| formula | space group | case | functional | remark | result | experiment |
|---|---|---|---|---|---|---|
| SrCaAg3In | Cm | - | HSE12s | - | density of states within about 0.4 eV of the Fermi level 0.476 states/eV per atom; energy of mixing from Sr2Ag3In and Ca2Ag3In in the Cm structure 5.392 meV/atom | - |
| Ru3ZrO8 | Immm | using the TiRu3O8 cell parameters | HSE06 | - | density of states within about 0.4 eV of the Fermi level 0.402 states/eV per atom | - |
| ZrCu2Te3 | C2/m | at 2 gigapascals | LDA | - | density of states within about 0.4 eV of the Fermi level 0.141 states/eV per atom | - |
| Al4Co6NbTa | I4/mmm | - | r²SCAN | - | density of states within about 0.4 eV of the Fermi level 0.505 states/eV per atom; highest zone-centre vibration of the computed cell 410.8 cm⁻¹; energy of mixing from NbCo3Al2 and TaCo3Al2 in the P4/mmm structure 0.246 meV/atom | - |
| SnMn3 | P4mm | - | PBEsol | - | density of states within about 0.4 eV of the Fermi level 0.908 states/eV per atom; largest spin moment on one atom 2.717 μB | SnMn3 (hexagonal, AB-stacked breathing kagome, P63/mmc): ordered moment 3 μB (for Mn, neutron diffraction) |
| Mo3HfS6Te2 | P3m1 | - | BEEF-vdW | - | density of states within about 0.4 eV of the Fermi level 0.215 states/eV per atom | - |
| MoWGeSi3 | P4/mmm | - | MS2 | - | density of states within about 0.4 eV of the Fermi level 0.122 states/eV per atom | - |
| NbZr5C2N4 | Amm2 | - | r²SCAN | - | density of states within about 0.4 eV of the Fermi level 0.501 states/eV per atom | - |
| Al6N2P2SbAs | P1 | - | r²SCAN-L | - | density of states within about 0.4 eV of the Fermi level 0.055 states/eV per atom | - |
| Ir6TiHfSc4 | C2/m | - | AM05 | - | density of states within about 0.4 eV of the Fermi level 0.506 states/eV per atom | - |
| Rh6AlHf2Sc3 | Immm | (010) biaxial strain, ε∥ = -3.6%, ε⊥ = 0 | HSE06 | - | density of states within about 0.4 eV of the Fermi level 0.444 states/eV per atom; energy relative to the unstrained cell 51.97 meV/atom; mean in-plane stress, positive in tension -15.07 GPa | - |
| Rh9V2Hf | P-3m1 | biaxially strained by -0.8% in the (0001) plane | r²SCAN | - | density of states within about 0.4 eV of the Fermi level 0.657 states/eV per atom; energy relative to the unstrained cell 3.333 meV/atom; mean in-plane stress, positive in tension -4.884 GPa | - |
| Mg4IrMn | I422 | - | PBEsol | - | density of states within about 0.4 eV of the Fermi level 0.683 states/eV per atom; spin polarisation near the Fermi level -43.52 %; highest zone-centre vibration of the computed cell 289.9 cm⁻¹; largest spin moment on one atom 3.547 μB | - |
| V7Cr | P-4m2 | - | HSE06 | - | density of states within about 0.4 eV of the Fermi level 0.665 states/eV per atom; highest zone-centre vibration of the computed cell 344.8 cm⁻¹; energy of mixing from Cr and V in the Pm-3n structure -15.54 meV/atom | - |
| Ga3Au6Nb2Ta | Cmmm | - | r²SCAN+SOC | - | density of states within about 0.4 eV of the Fermi level 0.476 states/eV per atom | - |
| Ag2Cu | Fmmm | - | LDA (VWN) | doubtful: the cells may differ in a second way, such as a distortion that only some of them made, so their differences needn't come from the stated change | density of states within about 0.4 eV of the Fermi level 0.277 states/eV per atom | - |
| Ga4Zr3HfSb4 | I4mm | - | PBEsol | - | density of states within about 0.4 eV of the Fermi level 0.646 states/eV per atom | - |
| Ga2ZrLuLa | F222 | - | OFR2 | - | density of states within about 0.4 eV of the Fermi level 1.019 states/eV per atom | - |
| Ga2AlCu6Mg3 | C2/m | - | PBEsol | - | density of states within about 0.4 eV of the Fermi level 0.255 states/eV per atom; highest zone-centre vibration of the computed cell 329.3 cm⁻¹; energy of mixing from MgCu2Ga and MgCu2Al in the P4/mmm structure 4.706 meV/atom | - |
| InTlS | P3m1 | - | HSE06 | doubtful | density of states within about 0.4 eV of the Fermi level 0.131 states/eV per atom | - |
| AlIn4N3Sb2 | Cm | - | PBEsol | - | density of states within about 0.4 eV of the Fermi level 0.219 states/eV per atom | - |
| Sc2Pd2Zn | C2/m | - | rev-vdW-DF2 | - | density of states within about 0.4 eV of the Fermi level 0.725 states/eV per atom | - |
| BiPd4Mn4Sb3 | P-43m | - | PBEsol | doubtful | density of states within about 0.4 eV of the Fermi level 0.288 states/eV per atom | - |
| AlGa3Sb2Bi2 | Fmm2 | - | PBEsol | - | density of states within about 0.4 eV of the Fermi level 0.067 states/eV per atom; shear modulus (Hill average) 25.67 GPa; Young's modulus (Hill average) 65.09 GPa; highest zone-centre vibration of the computed cell 291.2 cm⁻¹; energy of mixing from Ga2SbBi and Al2SbBi in the P-4m2 structure 3.530 meV/atom; Poisson's ratio (Hill average) 0.268 | - |